Simulation summary

Q: What does optB88-vdW give for VW3S6Se2 (P3m1, no. 156)?
A: The density of states within about 0.4 eV of the Fermi energy is 0.150 states/eV per atom, the spin polarisation near the Fermi level is -24.16 % and the maximum local spin moment is 0.808 μB.

Q: What does r2SCAN give for TiZrHf6N2 (I4/mmm, no. 139)?
A: The density of states within about 0.4 eV of the Fermi energy is 0.854 states/eV per atom.

Task: estimate the PBEsol result for Au4LuYO8 (I-4, no. 82) (keeping the YLuCu4O8 lattice).
Answer: density of states within about 0.4 eV of the Fermi energy 0.502 states/eV per atom

Task: estimate the r2SCAN result for NiCN2 (nickel cyanamide) (P63/mmc, no. 194) (remark: not the ground state; doubtful).
Answer: density of states within about 0.2 eV of the Fermi energy 0.339 states/eV per atom

Task: estimate the r²SCAN+rVV10 result for Nb5Ru (P4/mmm) (+2% biaxial strain in the (001) plane).
Answer: density of states within about 0.2 eV of the Fermi energy 0.750 states/eV per atom

Task: estimate the r2SCAN result for PtSeO4 (Cmcm, no. 63).
Answer: calculated E_g^dir 0.442 eV

Task: estimate the PBEsol result for CdPbSeTe (P-4m2, no. 115).
Answer: CBM effective mass 0.26 m_e

Q: What does PBEsol+DMFT give for La2MnZnAs2S2 (P-4m2) (+1% biaxial strain in the (100) plane, other dimensions held)?
A: The largest screened d-shell local moment in the paramagnetic phase is 4.589 μB and the maximum instantaneous local moment of a d shell is 4.638 μB.

Task: estimate the HSEsol result for Sc2Rh4ZnAl (R-3m).
Answer: calculated bandgap 0.0 eV

Q: What does WC give for InPu2Ge (P4/mmm, no. 123) (remark: not the ground state)?
A: The net magnetic moment μ is 0.0 μB/atom.

Q: What does MACE-MPA-0 (machine-learned potential) give for PdVS2 (P-6m2, no. 187)?
A: The C44 is 10.12 GPa, the polycrystalline Poisson's ratio ν (Hill average) is 0.365, the v_L (polycrystal) is 4.769 km s⁻¹, the transverse elastic wave velocity in the polycrystal is 2.199 km s⁻¹ and the Debye temperature Θ_D from the average sound velocity is 290.9 K.

In the lab, HfLaNO2 (Pnma) at ambient pressure shows a band gap of 3.35 eV.
Q: What does HSE06@PBE give for HfLaNO2 (Pmma, no. 51) (under 2.5 GPa)?
A: The calculated E_g^dir is 2.504 eV.

Task: estimate the HSE06 result for Al5GaInP7 (R3m, no. 160) ((0001) in-plane biaxial strain of +2%).
Answer: calculated bandgap 2.0 eV

Task: estimate the PBEsol result for GaPt2Fe (I4/mmm, no. 139).
Answer: ΔE_f -0.4 eV per atom

Task: estimate the PBEsol result for Ga3Co4Mg (P4/mmm, no. 123).
Answer: ΔE_f -0.3 eV per atom

Q: What does MS-PBEl give for WPt2S4Se2 (P3m1)?
A: The density of states within about 0.2 eV of the Fermi energy is 0.116 states/eV per atom.

Q: What does r2SCAN give for W6Ta2Ti (P-31m, no. 162)?
A: The volume is 16 Å³/atom.

Q: What does PBEsol+D3 give for BaRb2SiSe4 (I-42m, no. 121)?
A: The calculated bandgap is 2.1 eV.

Q: What does r2SCAN give for RhMn3Nb2 (P63/mmc, no. 194)?
A: The density of states within about 0.4 eV of the Fermi energy is 1.006 states/eV per atom.

Q: What does HSE06+BSE give for Pb3Cl2Br4 (P-3m1)?
A: The median of the optical transition energies is 4.973 eV.

Task: estimate the PBEsol+DMFT result for Al3CoW4 (Cm, no. 8) (keeping the Ti4CoAl3 lattice).
Answer: largest screened d-shell local moment in the paramagnetic phase 0.570 μB, maximum instantaneous local moment of a d shell 1.527 μB and quasiparticle mass renormalisation 1.349

Q: What does r²SCANh give for MoY6O12 (R-3, no. 148)?
A: The calculated bandgap is 3.6 eV.

Task: estimate the HSE06+D3 result for BrI (Cmcm, no. 63) ((001) in-plane biaxial strain of -3%) (remark: doubtful).
Answer: harmonic mean of the directional hole effective masses 1.435 m_e

Q: What does LDA give for Ti4Pb2O9F2 (C2/m, no. 12)?
A: The calculated E_g^dir is 2.567 eV.

Q: What does r2SCAN give for BaO6 (barium ozonide) (C2/c, no. 15) (+2.4% shear deformation between [001] and [010])?
A: The mean nearest-neighbour distance is 1.517 Å, the distance from barium to the closest atom in its first coordination shell is 2.745 Å and the maximum first-shell bond length around barium is 2.973 Å.

Task: estimate the HSE06 result for Rh3Li2NaS6 (R-3, no. 148) (uniaxial [0001] strain of -0.8%).
Answer: unit-cell parameter a 6.167 Å, unit-cell edge length c 17.84 Å, ρ 4.561 g/cm³, mean nearest-neighbour distance 2.452 Å, distance from sulfur to the closest atom in its first coordination shell 2.366 Å and maximum first-shell bond length around sulfur 2.742 Å

Task: estimate the AM05 result for Cd3Sn2SeTe4 (Cm, no. 8).
Answer: calculated E_g^dir 1.112 eV

Q: What does PBEsol give for Bi4CuAu4 (I-42m, no. 121) (under 2 GPa)?
A: The calculated bandgap is 0.0 eV.

Task: estimate the MACE-MPA-0 (machine-learned potential) result for SmKO2 (R-3m, no. 166).
Answer: volume 18 Å³/atom

Task: estimate the HSE06+D3(BJ) result for C14H14N4O6 (P-1, no. 2) (under 4.5 GPa) (remark: doubtful).
Answer: harmonic mean of the directional hole effective masses 6.721 m_e

Q: What does TM give for Ru7Ir (Fm-3m, no. 225) (+1.5% shear deformation between [110] and [001])?
A: The calculated bandgap is 0.0 eV.

Q: What does PET-OMat-S (machine-learned potential) give for NbTi3Si2 (Cmme, no. 67)?
A: The transverse elastic wave velocity in the polycrystal is 4.252 km s⁻¹ and the Debye temperature Θ_D from the average sound velocity is 559.2 K.